Computed values

VNbO4 (I4_1md), under uniaxial strain of -1.5% in the [001] direction by PBEsol → lattice constant a 6.654 Å, lattice constant c 5.799 Å, density 5.377 g/cm³, mean distance to the nearest neighbour 1.948 Å, shortest distance from V to its first shell of neighbours 1.952 Å, longest distance from V to its first shell of neighbours 1.994 Å
CaRbBr3 (Pm-3m) by PBEsol → formation energy -2.07 eV/atom
BaCaSn2O6 (P4/mmm) by PBE0@PBE → calculated band gap 3.23 eV
MoFe2 (P6_3/mmc) by RPBE (remark: doubtful) → density of states within about 0.4 eV of the Fermi level 1.158 states/eV per atom, spin polarisation near the Fermi level 11.55 %, largest spin moment on one atom 1.340 μB
AlB2-type CrB2, at a pressure of 4 GPa by AM05 (remark: doubtful) → volume 7.2 Å³/atom; vs experimental value: CrB2 (P6/mmm) at ambient pressure: volume 7.82 Å³/atom (diffraction)
FeBi2TiO6 (C2/m) by PBEsol → formation energy -1.68 eV/atom
alpha-V2O5, +3% (100) biaxial strain by LDA (remark: doubtful: it relaxed to a cell whose proportions differ from the given one's by over 8%) → mean electron effective mass 2.06 m_e
TiNiGeV (Pmn2_1) by r2SCAN → density 6.986 g/cm³, mean distance to the nearest neighbour 2.495 Å, lattice constant a 4.149 Å, lattice constant b 5.153 Å, lattice constant c 5.117 Å, mean distance from the V site to its 9 nearest neighbours 2.589 Å